## CsAu2Br3 in Cmcm
HSE06@PBE results
theoretical electronic band gap: 2.31 eV

## ScB7P8 in Imm2
vdW-DF-C09 results
theoretical electronic band gap: 0.00 eV

## zinc-blende SiGe in F-43m
GW (G₀W₀@PBEsol) results
theoretical electronic band gap: 0.97 eV
observed: Si0.5Ge0.5 (alloy, amorphous): optical gap 1.43 eV (film, hydrogenated a-Si,Ge:H, about 50 at.% Ge, magnetron sputtered, Tauc plot)

## In2AlP2As in P3m1
HSE06@PBE results
theoretical electronic band gap: 1.33 eV

## SnGeO2 in P4/nmm, +1.5% biaxial strain in the (001) plane, other dimensions held
r2SCAN results
theoretical electronic band gap: 1.31 eV

## H2Sb2TiO6 in P-3m1, on the lattice of H2Sb2ZrO6
MS2 results
theoretical electronic band gap: 2.37 eV

## InAlSeTe in P3m1, +1.6% biaxial strain in the (0001) plane, other dimensions held
LDA results
theoretical electronic band gap: 0.35 eV

## MgZnO2 in P3m1, -2.25% biaxial strain in the (0001) plane, other dimensions held
LDA (VWN) results
theoretical electronic band gap: 1.85 eV
observed: MgZnO2 (alloy, P63mc): band gap 4.5 eV (film)

## MnS in Cmc2_1, +1.5% uniaxial strain along [100]
PBEsol results
theoretical electronic band gap: 1.09 eV

## Hf2SnSe6 in Immm
LDA results
theoretical electronic band gap: 0.00 eV

## α-PbO2-type SnO2 in Pbcn
HSEsol results
theoretical electronic band gap: 2.92 eV
observed: SnO2 (Pbcn): band gap 3.74 eV (film, optical transmission)

## Ga2InNSb2 in P3m1
revPBE results
theoretical electronic band gap: 0.00 eV

## MgScGaSnN4 in Pm, +1.2% biaxial strain in the (100) plane
HSE06+D3(BJ)-ATM results
theoretical electronic band gap: 2.38 eV

## HfSi3O8 in C2
PBE+rVV10L+U results
theoretical electronic band gap: 5.03 eV

## B2NP in P-6m2
PBE+D3(BJ) results
theoretical electronic band gap: 0.45 eV

## InGa2As3 in P3m1, on the lattice of InGa2P3
RPBE results
theoretical electronic band gap: 0.26 eV

## hexagonal perovskite RbNiCl3, -0.75% biaxial strain in the (0001) plane
PBE results
theoretical electronic band gap: 1.15 eV

## SnGeSi in C2/m
PBEsol results
theoretical electronic band gap: 0.00 eV

## BaTiGe in P4/nmm, +1.6% biaxial strain in the (001) plane, other dimensions held
PBE results
theoretical electronic band gap: 0.00 eV

## SrPbZr2O6 in Pmm2, +1.6% biaxial strain in the (010) plane
PBE results
theoretical electronic band gap: 3.41 eV

## LaLuAl2O6 in R32
PBE results
theoretical electronic band gap: 4.82 eV

## ZrSnO4 in Cmmm, -1% biaxial strain in the (010) plane
HSE06 results
theoretical electronic band gap: 4.03 eV

## SnGe2TiO8 in Cmm2
PBEsol results
theoretical electronic band gap: 1.59 eV

## NaYGe2O6 in P4/mmm
GW (G₀W₀@PBE) results
theoretical electronic band gap: 2.96 eV